Calculated properties

Formula, Space group, System, experiment, Theory, Remark, Result
Au2Er, "I4/mmm, no. 139", -, "a = 3.662, c = 8.92 Å (MoSi2 type)", PBE, -, a 3.717 angstrom; c 9.010 angstrom
beta-BeI2, -, -, -, optB86b-vdW, -, calculated energy gap 3.87 eV
B2 AgSc, "Pm-3m, no. 221", -, volume 19.86 Å³/atom (diffraction), optB86b-vdW, -, average volume per atom 19.6 Å^3/atom
CdCl2-type CoCl2, -, at the r2SCAN+U+rVV10 geometry, refractive index 1.51 (at 630 nm), "r2SCAN+U+rVV10 with independent particles and HSE06's gap, at 589 nm", -, refractive index n 1.92; linear birefringence 0.0710
zircon-type VYO4, -, -, highest zone-centre phonon 890 cm⁻¹ (spontaneous Raman), B3LYP, without LO-TO splitting, highest optical phonon frequency at Γ 914 1/cm
Co3Lu, "R-3m, no. 166", -, -, revPBE, -, average volume per atom 14.4 Å^3/atom
KZn4B3O9, "P2/c, no. 13", -, -, HSE06+D3, -, "a 6.839 angstrom; unit-cell parameter b 4.973 angstrom; c 12.452 angstrom; ∠(a, c) 92.53 °"
rhombohedral CsGeI3, -, -, "band gap 1.51 eV (20 K, band-edge photoluminescence peak)", rVV10, -, calculated energy gap 0.91 eV
inverse Heusler GaCoFe2, -, -, GaCoFe2 (Fm-3m): volume 11.99 Å³/atom (diffraction), "PET-OMATPES (a learned potential that was trained on r2SCAN), at its own relaxed structure and not DFT's", -, average volume per atom 11.7 Å^3/atom
EuBa2SbO6, "Fm-3m, no. 225", -, static permittivity 16.3 (at 1 MHz), B3LYP, -, static dielectric constant 24.1
AlOCl, "Pmmn, no. 59", -, "a = 3.61, b = 3.62, c = 7.67 Å (diffraction, on the paper's own axes)", r2SCAN+rVV10, -, a 3.142 angstrom; unit-cell parameter b 3.612 angstrom; c 7.787 angstrom
B2 TlCl, -, structure relaxed with r2SCAN+rVV10, "smallest direct gap 3.41 eV (CsCl structure, 4.2 K, X6+ to X6-)", DD-r2SCANH with spin-orbit coupling, -, calculated direct band gap 3.22 eV